Computed values

## HfTaCN (space group P4/mmm)
PBE results
mean atomic volume: 11.5 Å3/atom

## L10 NiCu (space group P4/mmm)
PBEsol results
calculated density: 9.419 g cm⁻³
mean nearest-neighbor separation: 2.466 Å
lattice parameter a: 2.466 Å
unit-cell parameter c: 3.545 Å
avg. NN distance at the Ni site (12 neighbors): 2.479 Å

## zircon-type ZrSiO₄
PBEsol results
Debye temperature ΘD from the average sound velocity: 701.1 K
expt.: Debye temperature 725 K (zircon, from elastic constants set iii)

## zinc blende boron nitride, (001)-plane biaxial strain: -1.5%
PBEsol results
mean atomic volume: 5.7 Å3/atom
expt.: unstrained BN (F-43m): volume 5.91 Å³/atom (diffraction)

## wurtzite zinc monosulfide, -3% (0001) biaxial strain, out-of-plane dimension fixed
PBEsol+D3 results
calculated band gap Eg: 2.42 eV
expt.: unstrained ZnS (2H, P63mc): band gap 3.91 eV (2 K, gap at Gamma)

## Pt2Mo-type Ni₂V (space group Immm, no. 71)
LDA results
E_form: -0.29 eV atom⁻¹

## trigonal MgSe₂Zn (space group P3m1, no. 156), -1.5% (0001) biaxial strain, out-of-plane dimension fixed
LDA results
direction-averaged hole mass mh (harmonic mean): 0.336 m0
strain-induced change in total energy: 4.869 meV atom⁻¹
half-trace of the in-plane stress tensor (compression negative): -2.173 GPa

## anti-rutile dititanium nitride, (001)-plane biaxial strain: +1.2%
LDA results
mean atomic volume: 12.1 Å3/atom
expt.: unstrained Ti2N (P42/mnm): volume 12.37 Å³/atom (diffraction)

## cubic dilithium sulfide
PBEsol results
bulk modulus B0: 42 GPa
expt.: bulk modulus 52 GPa

## wurtzite GaN (space group P63mc), at 9 GPa
r2SCAN results
mean atomic volume: 11.0 Å3/atom
expt.: GaN (P63mc) at ambient pressure: volume 11.52 Å³/atom (diffraction)

## ZnO (space group F-43m)
PBE+D3(BJ) results
effective mass of electrons: 0.12 m0
expt.: ZnO (P63mc): electron mass 0.26 m_e (average over directions if wurtzite)

## cubic MgSe₂ (space group Pa3̄, no. 205), at the lattice parameters of MgTe₂
LAK results
remark: doubtful
direction-averaged hole mass mh (harmonic mean): 1.030 m0

## NiAs-type PtSb (space group P6₃/mmc, no. 194)
r2SCAN results
basal-plane ρe-ph at 300 K: 17.04 μΩ-cm
mean free path le of conduction electrons at 300 K: 6.575 nm

## trigonal Al₃Pt₂ (space group P3̄m1, no. 164), under 10 GPa pressure
MEAM (force field) results
mean atomic volume: 15.4 Å3/atom

## HT-lithium cobalt dioxide
PBEsol results
direction-averaged hole mass mh (harmonic mean): 3.769 m0

## tetragonal PdO (space group P42/mmc)
PBE results
remark: without LO-TO splitting
ω_max(Γ): 567 cm^-1
expt.: highest zone-centre phonon 651 cm⁻¹ (B1g, highest of Raman-active modes only, Raman scattering)